DFT (PBEsol) run on NiCuRu2 (P2/m), under 5 GPa pressure finished: lattice constant a = 4.482 Å, lattice constant b = 2.582 Å, lattice constant c = 4.436 Å, density = 11.15 g/cm³, mean distance to the nearest neighbour = 2.566 Å, mean distance from the Cu site to its 12 nearest neighbours = 2.576 Å
PET-OMat-S (machine-learned potential) run on Ru2Y2GeSi (Pmn2_1), uniaxially strained by +1.5% along [100], zero transverse strain finished: energy relative to the unstrained cell = 2.428 meV/atom, uniaxial stress, positive in tension = 2.747 GPa
DFT (PBE) run on TaReSe3Te (P3m1), at 6 GPa (remark: doubtful) finished: largest spin moment on one atom = 0.002 μB
B3PW91 run on InS (P-6m2), +1.5% (0001) biaxial strain finished: theoretical smallest direct gap = 1.583 eV; vs experimental value: unstrained InS (Pnnm): smallest direct gap = 2.45 eV (single crystal, 290 K, electroreflectance)
r2SCAN+D3(BJ)-ATM run on Al2SbBr (Cm) (remark: doubtful: it includes the strain energy of another functional's geometry) finished: energy of formation = -0.24 eV/atom
DFT (PBEsol) run on MoAl (Cmmm), +4.5% uniaxial strain along [100] finished: volume = 15.1 Å³/atom
r2SCAN meta-GGA run on CoCd2MgO4 (P3m1) (remark: not the ground state) finished: density = 5.536 g/cm³, mean distance to the nearest neighbour = 2.035 Å, lattice constant a = 3.405 Å, lattice constant c = 11.12 Å, mean distance from the Co site to its 4 nearest neighbours = 2.008 Å
HSE06@PBE run on ordered HfS1.5Se0.5, free-standing 2D crystal, uniaxially strained in-plane by +1.5%, normal to a shortest lattice vector finished: theoretical smallest direct gap = 1.895 eV